Simulation summary

orthorhombic Ba2SiO4 (biaxially strained by -1.5% in the (010) plane) was studied in PBEsol, where its volume equals 15.4 Å³ per atom. When unstrained Ba2SiO4 (Pnma) is measured, the volume is 15.84 Å³/atom (diffraction).
tetragonal Li2TaNbO6 in P4/m (under 3 GPa pressure) was studied in PBE, where its volume equals 11.3 Å³ per atom.
HfNbCN in P4/mmm was studied in PET-MAD-S 1.6 (machine-learned potential), where its volume equals 11.5 Å³ per atom.
orthorhombic PdPt2Te3 in Cmc21 was studied in PET-OMat-S (machine-learned potential), where its volume equals 22.3 Å³ per atom.
tetragonal Sn2SSe in P4/nmm was studied in r²SCAN, where its volume equals 27.7 Å³ per atom.
tetragonal FeCoO2 in P4/mmm (biaxially strained by +0.75% in the (001) plane) was studied in PBEsol (remark: not the ground state), where its volume equals 9.4 Å³ per atom.
orthorhombic FeCoB2 in Pmn21 (biaxially strained by -0.75% in the (001) plane) was studied in PBE, where its volume equals 7.8 Å³ per atom.
Within PBE, cubic Co21In2B6 in Fm-3m is found to have a volume of 10.2 Å³ per atom.
Within PBE, tetragonal Ru2GeSi in P4/mmm (under 8 GPa pressure) is found to have a volume of 12.9 Å³ per atom.
Within PBEsol, orthorhombic MnIr3 in Cmcm (biaxially strained by -2% in the (001) plane) is found to have a volume of 13.0 Å³ per atom.
GeSi9 in I-4m2 was studied in PBEsol, where its volume equals 20.3 Å³ per atom.
monoclinic NiFe in C2/m (biaxially strained by -1.5% in the (100) plane) was studied in PBE, where its volume equals 11.1 Å³ per atom. In experiments on unstrained NiFe (P4/mmm), the volume is 11.49 Å³/atom (diffraction).